{"compound": "Sn2PbK2Se4", "space_group": "C2/m", "method": "HSE06", "theoretical minimum direct band gap [eV]": 1.240}
{"compound": "SnNa4Se4", "space_group": "P-421c", "method": "SCAN", "theoretical minimum direct band gap [eV]": 1.957}
{"compound": "AuBaSbSe3", "space_group": "P21/m", "system": "(010) facet, 4.1 Å film", "method": "HISS+SOC", "theoretical minimum direct band gap [eV]": 1.127}
{"compound": "Zn2Hg2CdTe5", "space_group": "I-4m2", "system": "(100) facet, 4.5 Å film", "method": "vdW-DF3-opt2", "theoretical minimum direct band gap [eV]": 1.406}
{"compound": "Rb2HOBr", "space_group": "P21/m", "method": "HISS", "theoretical minimum direct band gap [eV]": 5.642}
{"compound": "potassium antimony hexafluoride", "space_group": "Fm-3m", "system": "(001) facet, 9.0 Å film", "method": "PBEsol+D3(BJ)", "theoretical minimum direct band gap [eV]": 4.850}
{"compound": "CdMgTe2", "space_group": "R3m", "system": "(11-20) facet, 11.4 Å film", "method": "HSE06", "theoretical minimum direct band gap [eV]": 2.574}
{"compound": "SnGeSSe", "space_group": "Pmmn", "system": "(100) facet, 4.0 Å film", "method": "LDA", "theoretical minimum direct band gap [eV]": 1.426}
{"compound": "rubidium hexachlorotellurate(IV)", "space_group": "I4/m", "method": "mBEEF", "theoretical minimum direct band gap [eV]": 3.192}
{"compound": "hexagonal tripotassium bismuthide", "space_group": "P63/mmc", "system": "(0001) facet, 5.4 Å film", "method": "HSE06", "theoretical minimum direct band gap [eV]": 0.711}
{"compound": "α-sodium metathioantimonite", "system": "(001) facet, 14.2 Å film", "method": "PBEsol+D3", "theoretical minimum direct band gap [eV]": 0.728, "experimental value": "NaSbS2 (alloy, Fm-3m): smallest direct gap = 2.0 eV (film, optical absorption)"}
{"compound": "In2BiSbTe6", "space_group": "Pm", "method": "HSE06+D3", "theoretical minimum direct band gap [eV]": 0.642}
{"compound": "Sn2GeSi", "space_group": "I-42d", "system": "(110) facet, 4.3 Å film, hydrogen-capped", "method": "rev-vdW-DF2", "theoretical minimum direct band gap [eV]": 1.983}
{"compound": "YGaI4", "space_group": "C2/m", "method": "HISS", "theoretical minimum direct band gap [eV]": 2.123, "reciprocal of the direction-averaged inverse hole effective mass [m_e]": 0.502}
{"compound": "CaOBr", "space_group": "C2/m", "system": "freestanding sheet, 2 layers", "method": "HSE06+D3", "theoretical minimum direct band gap [eV]": 5.129, "reciprocal of the direction-averaged inverse hole effective mass [m_e]": 0.814}
{"compound": "PbLi2Rb2O4", "space_group": "C2/m", "method": "r2SCAN", "theoretical minimum direct band gap [eV]": 2.260}
{"compound": "Zn2CaP2", "space_group": "P-3m1", "system": "(10-11) facet, 6.1 Å film", "method": "HSE06@PBE", "theoretical minimum direct band gap [eV]": 1.756}
{"compound": "SnCdSb2", "system": "(110) slab, about 14 Å thick, with As for the outermost Sb", "method": "HSE06", "theoretical minimum direct band gap [eV]": 1.000}
{"compound": "Cu2InAlS2Se2", "space_group": "C2", "system": "(100) surface, 11.0 Å film", "method": "r2SCAN", "theoretical minimum direct band gap [eV]": 1.319}
{"compound": "PtSrO3", "space_group": "R-3", "system": "(10-11) facet, 9.2 Å film", "method": "PBEsol", "remark": "doubtful: the gap is so narrow that the bands may be crossed or inverted", "theoretical minimum direct band gap [eV]": 0.176}
{"compound": "In2Sr3As4", "space_group": "C2/m", "method": "GW (G₀W₀@r²SCAN)", "theoretical minimum direct band gap [eV]": 1.026}
{"compound": "LaMgNO", "space_group": "Pca21", "system": "(100) facet, 14.2 Å film", "method": "HSE06", "theoretical minimum direct band gap [eV]": 2.440}
{"compound": "Cu2SrSiS4", "space_group": "I-42m", "method": "N12", "theoretical minimum direct band gap [eV]": 1.774, "experimental value": "Cu2SrSiS4 (P31): smallest direct gap = 3.4 eV (powder, diffuse reflectance)"}
{"compound": "GeTe2", "space_group": "I-42d", "system": "(110) surface, 8.2 Å film", "method": "HSEsol+SOC", "theoretical minimum direct band gap [eV]": 0.467}
{"compound": "IrKCs2H6", "space_group": "Fm-3m", "method": "HSE06", "theoretical minimum direct band gap [eV]": 4.041}
{"compound": "CdZn2O3", "space_group": "Cmc21", "system": "(100) facet, 10.1 Å film", "method": "r2SCAN", "theoretical minimum direct band gap [eV]": 1.249}
{"compound": "thallium(I) hexafluoroarsenate", "space_group": "R-3", "system": "(11-20) facet, 7.6 Å film", "method": "PBEsol", "theoretical minimum direct band gap [eV]": 4.581}
{"compound": "AlGa3InP5", "space_group": "Imm2", "system": "(100) facet, 7.8 Å film", "method": "MS0", "theoretical minimum direct band gap [eV]": 2.007}
{"compound": "CsBH4", "space_group": "F-43m", "system": "(110) surface, 12.8 Å film", "method": "HSE06", "theoretical minimum direct band gap [eV]": 6.191}
{"compound": "LuScS2Br2", "space_group": "Pmm2", "system": "sheet, 2 layers", "method": "r²SCAN+D3(BJ)", "theoretical minimum direct band gap [eV]": 2.584}
{"compound": "AgBi2O3F", "space_group": "P21/m", "system": "(010) surface, 3.5 Å film", "method": "HSEsol+SOC", "theoretical minimum direct band gap [eV]": 3.722}
{"compound": "Ga4TeS3", "space_group": "Cm", "system": "freestanding sheet, 2 layers", "method": "HSE06+D3", "theoretical minimum direct band gap [eV]": 1.979}